PBEsol gives Ti6Be2BC6 (space group R-3m) a density of 4.55 g/cm³, a ΔE vs. competing phases of 95 meV/atom and a density of states at the Fermi level of 0.20 per eV per atom.
r²SCAN gives VOs3BeB7 (space group P63mc) a r2SCAN electron-phonon resistivity at 300 K in the lowest-resistivity direction of 6.85 μΩ-cm, a r2SCAN electrical resistivity anisotropy ratio (max/min) of 9.32, an electrical resistivity due to phonon scattering at 77 K, calculated with Ziman's formula and the r2SCAN functional of 1.57 μΩ-cm, a temperature coefficient of the phonon-limited resistivity at 300 K of 0.442 % per K, a Drude relaxation time at 300 K (r2SCAN) of 14.3 fs and a plasma energy ħω_p (r2SCAN) of 4.50 eV.
r2SCAN, for the best-conducting or the mean polarisation gives Cu3AlS4 (space group I-42m) a lowest plasmon energy for the most conductive or the average polarisation of 1.93 eV.
r²SCAN predicts that Ac3Os (space group R-3c) has a V/N of 41 Å3/atom.
r2SCAN+rVV10 with independent particles and HSE06's gap, at long wavelengths predicts that MgP4Te (space group P21) has an IPA birefringence Δn(0) in the static limit of 0.573 and a static refractive index in the independent-particle approximation of 2.93.
r2SCAN+rVV10 predicts that the (100) PtAuTe4 surface (space group P2/m) has a surface energy σ of 0.3 J/m².
HSE06 predicts that ThZr6Ni7In3PbBi3 (space group R3) has a theoretical minimum direct band gap of 0.72 eV.
r²SCAN gives Pd7S8 (space group P-4) a rigidity modulus of 21 GPa and an elastic modulus (E) of 57 GPa.
r²SCAN gives Cu12Be3Si4 (space group I-43d) a net magnetic moment μ of 0.0 μB per atom.
r²SCAN gives NbW3 (space group Pm-3n) a formation energy from the elements of 0.2 eV per atom.
r²SCAN predicts that Sc2(SeO3)3 (space group P63/m) has a net magnetic moment μ of 0.0 μB per atom.
r2SCAN+rVV10 gives AsP (space group R3m) a formation energy from the elements of 0.1 eV per atom.
r²SCAN predicts that Ba3AuSn33 (space group R3m) has a V/N of 38 Å3/atom.
anisotropic Eliashberg theory in r2SCAN predicts that HfTa3Nb4 (space group Im-3m) has an anisotropic Eliashberg Tc (r2SCAN) of 15.6 K.
r2SCAN+rVV10 gives the (11-2) KBaCu2Sb2 surface (space group P21/c) a surface energy σ of 0.7 J/m².
HSE06 gives Cu2CdSiTeSe3 (space group Cm) a theoretical minimum direct band gap of 1.38 eV.
r²SCAN predicts that the (112) surface of Fe5SiB2 (space group I4/mcm) has a surface energy σ of 2.4 J/m².
When As4S3 (Pnma) is measured, the volume is 26.28 Å³/atom (diffraction). r2SCAN+rVV10 gives As4S3 (space group P213) a V/N of 28 Å3/atom.
r²SCAN gives Ti3CdO (space group Pm-3m) a largest atomic magnetic moment of 0.51 μ_B, a magnetization of 0.00 T, an absolute spin polarisation at the Fermi level of 0.00 % and a lowest energy among non-FM spin configurations, referenced to FM of -9 meV per magnetic atom.
r2SCAN+rVV10 predicts that MgSe (space group P63/mmc) has a V/N of 20 Å3/atom.
r2SCAN+rVV10 predicts that Ag2ScInTe4 (space group I-42m) has a net magnetic moment μ of 0.0 μB per atom.
r2SCAN0 gives CsYHf2O6 (space group P2/m) a net magnetic moment μ of 0.0 μB per atom.
r²SCAN predicts that the (210) MgAgAs-type HfNiSn surface (no spin) has a surface energy σ of 2.2 J/m².
time-dependent r2SCAN gives Ir4Cu (space group R-3m) an energy of the dominant peak in the electron energy-loss spectrum from time-dependent DFT of 33.7 eV.